Simulation summary

Within r2SCAN meta-GGA, MgAl6P6Te (space group Cmc2_1) is found to have a formation energy of -0.73 eV/atom. MgVO2 (space group P-3m1) was studied in r2SCAN+rVV10, where its computed band gap equals 1.62 eV. Within r2SCAN+U fit to orders, LiCoF4 (space group Pnc2) (transition: Néel) is found to have a Curie-Weiss temperature by the fit to orders of -196 K, a magnon bandwidth by the fit to orders of 25 meV and a magnon speed by the fit to orders of 10.5 km/s. Tl3BiSe3 (space group R3m) was studied in HSE06 hybrid DFT, where its computed least direct gap equals 1.33 eV. CrW3N6 (space group C2/m) was studied in r2SCAN meta-GGA, where its density equals 11.64 g/cm³, its energy above competing phases equals 31 meV/atom and its cohesive energy equals 6.18 eV/atom. BaSrFeO4 (space group Aea2) was studied in r2SCAN+U, where its formation energy equals -2.46 eV/atom. Within DFT-LDA, Ni2Te (space group R-3m) is found to have a net magnetic moment of 0.00 μB/atom. β-LiGaO2 was studied in an optimally tuned hybrid with spin-orbit coupling, where its computed band gap equals 6.42 eV. As measured, it has a band gap of 5.6 eV (powder, optical band gap). SrZrCl6 (space group P-31c) was studied in r2SCAN meta-GGA, where its net magnetic moment equals 0.00 μB/atom. NaZnP (space group P4/nmm) was studied in r2SCAN meta-GGA, where its electronic permittivity equals 7.82. Within r2SCAN meta-GGA, Th2Pa7Co6 (space group R-3) is found to have a volume of 19.9 Å³/atom. Within an optimally tuned hybrid (PBE-based, with a spin-orbit correction), LiSbO3 (space group R-3) is found to have a computed excess of the least direct gap over the band gap, by the optimally tuned hybrid of 0.16 eV.